DFT results

Within PW91, wurtzite zinc oxide is found to have a volume of 12.2 Å³/atom. As measured, it has a volume of 11.90 Å³/atom (293 K, diffraction). CuAg2TeS3Cl [Cm] was studied in DFT (PBEsol), where its volume equals 22.3 Å³/atom. Within r2SCAN meta-GGA, 10H-zinc sulfide (-1.5% uniaxial strain along [11-20]) is found to have a volume of 19.4 Å³/atom. Experimentally, unstrained ZnS (10-layer polytype, P63mc) has a volume of 19.76 Å³/atom (diffraction). Within PET-OMAD-S (machine-learned potential), Hf3NbO8 [Pmm2] (-2.25% uniaxial strain along [001]) is found to have a volume of 10.5 Å³/atom. Within PET-MAD-S 1.6 (machine-learned potential), CsCl-type AgLi [Pm-3m] is found to have a volume of 15.6 Å³/atom. In experiments on it, the volume is 15.90 Å³/atom (diffraction). Within PBE+D3(BJ), NbWMo2S8 [Imm2] is found to have a volume of 17.6 Å³/atom. Hf2Sn2S7Te [Cm] (at 2 GPa) was studied in PET-OMAD-S (machine-learned potential), where its volume equals 22.7 Å³/atom. Na2TaNbO6 [R3] was studied in DFT (PBE), where its volume equals 12.3 Å³/atom.